Calculated properties

Mg2HgZnSe3S (space group Cm, #8) / DFT (PBEsol) / aggregate compressional wave velocity VP: 4.020 km s⁻¹ / vt (polycrystal): 1.920 km s⁻¹ / Debye temperature ΘD from the average sound velocity: 220.3 K
TlOCl (space group Pmmn, #59), isolated sheet, 1 layer / HSE06+D3 / average nearest-neighbor distance: 2.328 Å / thickness excluding van der Waals radii: 5.805 Å / unit-cell edge length a: 3.671 Å / unit-cell parameter b: 4.160 Å
Ba2TaNbO6 (space group Fm-3m, #225) / r2SCAN meta-GGA / volume per atom: 13.8 Å3/atom
SnWMoS6 (space group Cm) / rev-vdW-DF2 (remark: doubtful: it includes the strain energy of another functional's geometry) / formation energy: -0.63 eV/atom
V8Sn (space group I4/mmm), (101) surface, 5.8 Å film / r2SCAN+SOC / work function: 3.77 eV
4H-SnS2, substitutional Y on the Sn site, 1 in 8 / DFT-LDA / computed largest Eg near the Fermi energy: 0.677 eV / computed HOMO-LUMO gap: 0.000 eV; vs measured: undoped SnS2 (4-layer polytype, P63mc): band gap 2.22 eV (optical absorption)
U3PdPt2In3 (space group P-6, #174) / HSE06 hybrid DFT / average DOS within approximately ±0.4 eV of the Fermi level: 0.440 states/eV per atom / spin polarization ratio near the Fermi energy: 8.43 % / largest single-site spin moment (m_max): 2.124 μB
TaRuPt4 (space group F-43m, #216) / DFT (PBEsol) / formation energy: 0.01 eV/atom
YCr2O6 (space group P-31m, #162), substitutional Ni on the Cr site, 1 in 6 / vdW-DF (remark: doubtful: it includes the strain energy of another functional's geometry) / substitutional energy: 4.11 eV
In8PAs3Sb4 (space group Pm), neutral As vacancy (site 3 of 3), 32-atom cell / HSE06 hybrid DFT / computed HOMO-LUMO gap: 0.000 eV
Tl2ReCl6 (space group Fm-3m, #225), substitutional Pb on the Tl site, 1 in 8 / HSE06 hybrid DFT (remark: not the ground state; doubtful: the cell's symmetry or starting geometry may have kept it from a lower structure) / computed largest Eg near the Fermi energy: 2.278 eV / computed HOMO-LUMO gap: 0.000 eV
FeBi2F8(100) (space group C2/m, #12), 9.3 Å film / r2SCAN meta-GGA / E_vac − E_CBM: 2.72 eV
Sr2CeO4(100) (space group Pbam, #55), 12.1 Å film / HSE06 hybrid DFT / computed Eg (direct): 3.498 eV
CeAgPb (space group P6_3mc, #186) / r2SCAN meta-GGA / largest single-site spin moment (m_max): 1.004 μB
Zr3Se2Te4 (space group P-3m1, #164), substitutional Ta on the Zr site (next to 6 Te), 1 in 12 / DFT-LDA / average DOS within approximately ±0.4 eV of the Fermi level: 0.354 states/eV per atom
Co3PdNi (space group Cmcm, #63) / MACE-MPA-0 (machine-learned potential) / G_VRH: 63.96 GPa / isotropic Young's modulus in the Voigt–Reuss–Hill (VRH) scheme: 172.1 GPa / isotropic Poisson ratio (VRH): 0.346 / aggregate compressional wave velocity VP: 5.356 km s⁻¹ / vt (polycrystal): 2.601 km s⁻¹ / Debye temperature ΘD from the average sound velocity: 379.9 K
FeNi5(010) (space group Cmmm, #65), 20.8 Å film / DFT (PBEsol) / average nearest-neighbor distance: 2.428 Å / film thickness t from the outermost nuclear positions: 18.94 Å / minimum interatomic distance: 2.389 Å
PuCl3(0001) (space group P6_3/m, #176), 4.2 Å film / LDA+U / magnetic moment: 1.25 μB/atom
Ag5Te2Se (space group C2/c, #15) / HSE03 / computed band-gap energy: 0.00 eV
MgPtIn4 (space group I4/mcm, #140), substitutional Co on the Pt site, 1 in 4 / r2SCAN meta-GGA (remark: doubtful) / substitutional energy: 2.34 eV
PbZrF6(110) (space group Cmme, #67), 9.3 Å film / r2SCAN meta-GGA / computed Eg (direct): 5.886 eV
CuAg3Sn2S4Se2 (space group P1, #1) / r2SCAN meta-GGA / E_mix (ref. Ag2SnS2Se and Cu2SnS2Se, both Cmc21): 1.423 meV/atom
η-carbide-type Ti4Cu2O, substitutional Hf on the Ti site (6-fold site), 1 in 16 / HSE06 hybrid DFT / average DOS within approximately ±0.4 eV of the Fermi level: 0.331 states/eV per atom / spin polarization ratio near the Fermi energy: -10.10 % / cell spin magnetic moment: 10.35 μB / largest single-site spin moment (m_max): 0.516 μB
Fe3B4(010) (space group Immm, #71), 5.9 Å film / r2SCAN meta-GGA (remark: doubtful: it includes the strain energy of another functional's geometry) / surface energy γ: 2.65 J/m^2